Formula  Symmetry  System  Theory  Remark  Result  observed
α-PbO2-type SnO2  Pbcn  -  DFT-HSE06  -  calculated Eg (direct) 3.22 eV; crystal density 7.07 g cm⁻³  SnO2 (Pbcn): band gap 3.74 eV (film, optical transmission); SnO2 (tetragonal, P42/mnm): density 6950 kg/m³ (293 K)
YTiNi  P4/nmm  interstitial P  DFT-r2SCAN  -  binding energy Eb of one inserted P atom 1.76 eV; change in cell volume induced by one extra phosphorus atom 16.9 Å³; Δμ_tot of the cell upon incorporation of a single P atom 0.00 Bohr magnetons  -
Ag2HgGeS4  Pna21  (100) surface  DFT-r2SCAN  on (100), next to Hg and S  r²SCAN barrier height Eb for dissociative chemisorption of gaseous H₂ 1.131 eV; E_ads(dissociated H₂, adjacent fragments, r2SCAN) 0.42 eV; TS energy for H₂ bond scission calculated with the r2SCAN meta-GGA 1.13 eV  -
Ti₁₂Sn₃O₂₉(CO₃)  P1, no. 1  treated as non-magnetic  r2SCANh  -  crystal density 4.78 g cm⁻³  -
Co2Si-type Ni₂Ge  -  -  DFT-r2SCAN  -  average energy of a set of vacancies 0.55 eV  -
TaFe2B2  Cmmm  -  r2SCAN+rVV10, with faces that a learned potential relaxed and DFT didn't  -  E_form of a 5 nm particle from MLFF-relaxed slabs not re-relaxed in DFT -0.147 eV/atom  -
In₂GeTe  I4̄2d, no. 122  (110) face  r2SCAN+rVV10  -  semilocal EA 4.57 eV; IE (semilocal DFT) 4.81 eV  -
PrHf4N6  Cmcm  neutral N vacancy  DFT-r2SCAN  4f moments left out  ΔM_tot per vacancy 0.00 Bohr magnetons  -
Mn₃Nb₆O₁₁ (manganese niobium oxide)  P3̄m1, no. 164  -  DFT-r2SCAN  -  B0 196 GPa  -
Zr₈O₂N  P3̄m1, no. 164  -  r2SCAN+rVV10  -  G 37 GPa; modulus of elasticity 102 GPa  -
Sm₈Pd₇TlSb₁₆ (samarium palladium thallium antimonide)  I4̄m2, no. 119  -  DFT-r2SCAN  4f moments left out  magnetic moment 0.00 Bohr magnetons per atom  -
Zr₄AlN₂ (zirconium aluminum nitride)  Cmcm, no. 63  temperature: 1600  PET-MAD  -  thermal expansion anisotropy (α_max − α_min along the cell axes) from 300 K to 1600 K in MD with a universal potential 2.0 10⁻⁶/K  -